| Crystal | Symmetry | System | Functional | Remark | Result | observed |
|---|---|---|---|---|---|---|
| AlGa4NAs4 | R3m | - | PET-MAD-S 1.6 (machine-learned potential) | - | B0 78 GPa | - |
| Ni3Ga | Fm-3m | - | r2SCAN | - | volume 11.1 Å3/atom | - |
| WAl2 | P6422 | at 6 GPa | r2SCAN | - | a-axis length 4.774 Å; c lattice constant 6.696 Å; D_calc 8.965 g/cc; mean nearest-neighbour distance 2.620 Å; minimum distance from Al to its nearest neighbors 2.620 Å; longest Al–X distance (X = first-shell neighbor) 2.778 Å | WAl2 (P6422) at ambient pressure: a = 4.742, c = 6.606 Å (X-ray diffraction) |
| Co2PdFe4 | I4mm | +1.6% biaxial strain in the (110) plane, other dimensions held | PBEsol | - | density of states within about 0.2 eV of the Fermi energy 0.703 states/eV per atom; DOS spin polarization near EF -43.25 %; largest on-site spin moment 2.843 μ_B; elastic strain energy 8.128 meV per atom; average of the two in-plane principal stresses (tension taken as positive) 6.865 GPa | - |
| RbZnInCl6 | P312 | - | PBEsol+D3 | without LO-TO splitting | highest phonon wavenumber at q = 0 (without LO–TO splitting) 281 cm⁻¹ | - |
| beta-acetonitrile (MeCN) | - | - | r2SCAN+D3(BJ) | doubtful | hole effective mass mh* harmonically averaged over directions 1.841 m_0 | - |
| C4H5N3O2 | P1 | uniaxially strained by -1.5% along [100] | r2SCAN+rVV10 | - | electron effective mass m* 3.19 m_0 | - |
| ZrFeCoGa | F-43m | - | RPA@r2SCAN | - | formation energy from the elements -0.36 eV per atom | - |
| KNa4Br5 | Immm | - | HISS+SOC | - | theoretical Eg^dir 5.629 eV | - |
| GdO2 | Fm-3m | - | HISS | - | volume 13.6 Å3/atom | - |
| HfMoSnS6 | Cm | - | r2SCAN+D3(BJ) | - | density of states within about 0.2 eV of the Fermi energy 0.358 states/eV per atom | - |
| ordered PdSe0.875S0.125 | P1 | under 4.5 GPa | BEEF-vdW | doubtful: the average over energy may be far from the value at the Fermi level itself, and can even change the other way | density of states within about 0.4 eV of the Fermi energy 0.348 states/eV per atom | - |